Rb2TbGaSi4O12 (C2/c): theory against experiment

### Volume
| source | value | notes |
|---|---|---|
| r²SCAN | 15.28 Å³/atom | calculated |
| measured | 15.33 Å³/atom | 293 K, diffraction |